First-principles data

## Zn2CdBeTe4 [R3m]
GGA-PBEsol results
remark: without LO-TO splitting
highest zone-center phonon frequency: 467 cm-1

## Ga4P2AsSb [P3m1]
GFN1-xTB (tight binding) results
remark: without LO-TO splitting
highest zone-center phonon frequency: 321 cm-1

## YSI [Pmmn]
PET-OMAD-S+D3(BJ) (machine-learned potential) results
remark: doubtful: it relaxed to a cell whose proportions differ from the given one's by over 8%; without LO-TO splitting
highest zone-center phonon frequency: 312 cm-1

## KGeSb [P3m1]
r²SCAN results
remark: without LO-TO splitting
highest zone-center phonon frequency: 219 cm-1

## SnPt2Rh [P4/mmm]
optB88-vdW results
remark: without LO-TO splitting
highest zone-center phonon frequency: 191 cm-1

## CoTi3 [P63/mmc]
r²SCAN results
remark: without LO-TO splitting
highest zone-center phonon frequency: 339 cm-1

## zincblende GaAs [F-43m], shear strain of +6.75% between the [001] and [110] directions
PET-OMAD-S (machine-learned potential) results
remark: without LO-TO splitting
highest zone-center phonon frequency: 264 cm-1
measured: unstrained GaAs (F-43m): highest zone-centre phonon 269 cm⁻¹ (far-infrared ellipsometry)

## Rh2Y2Mg [Immm], under an applied pressure of 3 GPa
HSE results
remark: without LO-TO splitting
highest zone-center phonon frequency: 337 cm-1

## MoNb3S8 [R3m], biaxially strained by +3% in the (0001) plane, cell otherwise fixed
rVV10 results
remark: without LO-TO splitting
highest zone-center phonon frequency: 364 cm-1

## MgCa2BaO [P4/mmm], lattice parameters set to BaSr2MgO values
HSE results
remark: without LO-TO splitting
highest zone-center phonon frequency: 217 cm-1

## HfTi3Mo2Pt2 [I4mm]
GGA-PBEsol results
remark: without LO-TO splitting
highest zone-center phonon frequency: 299 cm-1

## Ti4VC4 [I4/m], on the lattice of Ti4HfC4
r²SCAN results
remark: without LO-TO splitting
highest zone-center phonon frequency: 673 cm-1

## TaZrS3Te [P3m1], on the lattice of TaMoS3Te
r2SCAN+D3(BJ) results
remark: without LO-TO splitting
highest zone-center phonon frequency: 406 cm-1

## Ba3Y2S6 [I4/mmm]
r2SCAN+D3(BJ) results
remark: without LO-TO splitting
highest zone-center phonon frequency: 375 cm-1

## AuFeSc2C [P4/mmm], under an applied pressure of 4 GPa
r²SCAN results
remark: without LO-TO splitting
highest zone-center phonon frequency: 851 cm-1

## ordered ZrS0.5SeTe0.5 [Cm], -1.5% axial strain in the [010] direction
r2SCAN+D3(BJ) results
remark: without LO-TO splitting
highest zone-center phonon frequency: 305 cm-1

## Sc3N2 [P-3m1], biaxially strained by +1.5% in the (0001) plane, cell otherwise fixed
HSE results
remark: without LO-TO splitting
highest zone-center phonon frequency: 534 cm-1

## Al2Ga2N3Sb [Cm]
r²SCAN results
remark: without LO-TO splitting
highest zone-center phonon frequency: 903 cm-1

## CdPd2Pt [P4/mmm]
GGA-PBEsol results
remark: without LO-TO splitting
highest zone-center phonon frequency: 207 cm-1

## MoNbZrP3 [R3]
r²SCAN results
remark: without LO-TO splitting
highest zone-center phonon frequency: 386 cm-1

## MgCs2BrClI2 [Immm]
GGA-PBEsol results
remark: without LO-TO splitting
highest zone-center phonon frequency: 210 cm-1

## Al4N3P [Pm], +3% biaxial strain in the (001) plane, other dimensions held
HISS results
remark: without LO-TO splitting
highest zone-center phonon frequency: 710 cm-1

## ZnMg6O7 [I4/mmm]
rigid-ion Morse (force field) results
remark: without LO-TO splitting
highest zone-center phonon frequency: 699 cm-1

## ZnMg2SSe2 [Cmc21]
r²SCAN results
remark: without LO-TO splitting
highest zone-center phonon frequency: 336 cm-1